First-principles data

Crystal & Symmetry & System & Method & Remark & Result & experiment \\
\hline
MnNi2Pt & Pmm2, orthorhombic & - & PW91 & doubtful: it includes the strain energy of another functional's geometry & formation energy from the elements -0.19 eV per atom & - \\
HfTa & Cmmm, orthorhombic & +4.5% shear strain between [001] and [010] & LAK & - & calculated E_gap 0.00 eV & - \\
FeNbO6Pb2 & P4/mmm, tetragonal & on the lattice of Ba2FeNbO6 & PBE & - & density of states within about 0.2 eV of the Fermi energy 0.209 states/eV per atom; spin polarization near EF -55.54 %; maximum local spin moment 3.752 μB & unstrained PbFe0.5Nb0.5O3 (alloy, rhombohedral perovskite, R3): ordered moment = 0.8 μB (polycrystal, for Fe, 77 K, neutron diffraction) \\
AsB2N & R3m, rhombohedral & - & GFN1-xTB (tight binding) & - & atomic volume 9.7 Å3/atom & - \\
NbSi4Ti3 & Pm, monoclinic & - & PET-OMAD-S (machine-learned potential) & - & formation energy from the elements -0.82 eV per atom & - \\
rocksalt CdO & - & - & PBE & - & atomic volume 13.7 Å3/atom & volume = 12.95 Å³/atom (diffraction) \\
ordered Hf0.25Ti0.75O2 & Pmmm, orthorhombic & -0.8% uniaxial strain along [010] & PBEsol & - & strain-induced change in total energy 0.987 meV per atom; σ (uniaxial, tension positive) -3.203 GPa & - \\
ordered Sn0.125Si0.875 & Pmm2, orthorhombic & on the lattice of GeSi7 & GFN1-xTB (tight binding) & - & bulk modulus B 99 GPa & - \\
CoNiPt2 & Cmmm, orthorhombic & - & PET-OMat-S (machine-learned potential) & not the ground state & atomic volume 13.4 Å3/atom & - \\
CdMgS4Zn2 & Amm2, orthorhombic & +1.2% biaxial strain in the (010) plane & r2SCAN & - & atomic volume 22.0 Å3/atom & - \\
ordered Ge0.5Si0.5O2 & C2, monoclinic & -4.5% uniaxial strain along [001] & PBE & - & atomic volume 15.4 Å3/atom & - \\
Ni2Pt & P-3m1, trigonal & - & LAK & doubtful: it includes the strain energy of another functional's geometry & formation energy from the elements -0.02 eV per atom & - \\
ordered ZrS1.5Se0.5 & - & 2D sheet, on the lattice of Sn2S3Se & HSE06@PBE & - & calculated minimum vertical band gap 1.831 eV & - \\
AlO6Y3 & Cm, monoclinic & at 4 GPa & RPBE & - & atomic volume 14.2 Å3/atom & - \\
S8Sn3Zr & Pm, monoclinic & on the lattice of TiSn3S8 & HSE06 & - & calculated E_gap 0.94 eV & - \\
MgS3Zr & P1, triclinic & - & AM05 & - & formation energy from the elements -1.40 eV per atom & - \\
ordered Mo0.75W0.25S2 & Imm2, orthorhombic & +1% biaxial strain in the (010) plane & GFN1-xTB (tight binding) & doubtful: it relaxed to a cell whose proportions differ from the given one's by over 8% & atomic volume 17.9 Å3/atom & - \\
Li3N & P6/mmm & +2% biaxial strain in the (0001) plane, other dimensions held & PBEsol & - & lowest optical phonon frequency at Γ (imaginary shown as negative) -38.11 cm-1 & - \\
AuPdSn2 & P-3m1, trigonal & -0.75% uniaxial strain along [0001] & WC & - & calculated E_gap 0.00 eV & - \\
MgO6Sb2 & P4_2/mnm, tetragonal & - & r2SCAN & - & length of lattice vector a 4.664 Å; unit-cell parameter c 9.261 Å; density 5.999 g/cm^3; ⟨dNN⟩ 1.991 Å & a = 4.68, c = 9.21 Å (bystromite, natural mineral), density = 5.7 g/cm³ (bystromite) \\
Ba2NbO6Sb & P4/mmm, tetragonal & - & PBEsol & - & formation energy from the elements -2.55 eV per atom & - \\
Cl6NaNb & - & 2D sheet, +3% biaxial strain in its plane & r²SCAN+D3(BJ)-ATM & - & strain-induced change in total energy 2.753 meV per atom; mean in-plane stress (σxx + σyy)/2 (negative in compression) 0.490 N/m & - \\
O5SnW & Pm, monoclinic & +1.6% biaxial strain in the (001) plane & PBEsol & doubtful & reciprocal of the direction-averaged inverse hole effective mass 2.149 m_e; strain-induced change in total energy 5.721 meV per atom & - \\
CuO4Rh2 & Fd-3m, cubic & - & MACE-MPA-0 (machine-learned potential) & - & atomic volume 11.4 Å3/atom & CuO4Rh2 (I41/amd): volume = 10.76 Å³/atom (295 K, diffraction) \\
LaBiAl2O6 & I-42m & - & PBE & - & formation energy from the elements -2.64 eV per atom & - \\
Al2In2P3Sb & Amm2, orthorhombic & - & vdW-DF-cx & - & atomic volume 25.4 Å3/atom & - \\
Sn3Si5 & C2/c & - & PW91 & - & reciprocal of the direction-averaged inverse hole effective mass 0.158 m_e & - \\
Co6MoNb & P-6m2, hexagonal & -3.6% uniaxial strain along [11-20] & PBE & - & atomic volume 11.5 Å3/atom & - \\
GaAl3AsSb3 & Cm & -1% biaxial strain in the (100) plane & PBEsol & - & calculated minimum vertical band gap 0.453 eV & - \\
Co5Ru3 & Pmm2, orthorhombic & - & revTPSS & - & density of states within about 0.2 eV of the Fermi energy 1.118 states/eV per atom; spin polarization near EF -12.34 %; maximum local spin moment 1.686 μB & - \\
Rb2PdF6 & Fm-3m & -3% biaxial strain in the (001) plane & HSE06@PBE & - & calculated E_gap 4.37 eV & - \\
α-AlLiO2 & - & - & GW (G₀W₀@PBE) & - & calculated E_gap 9.28 eV & - \\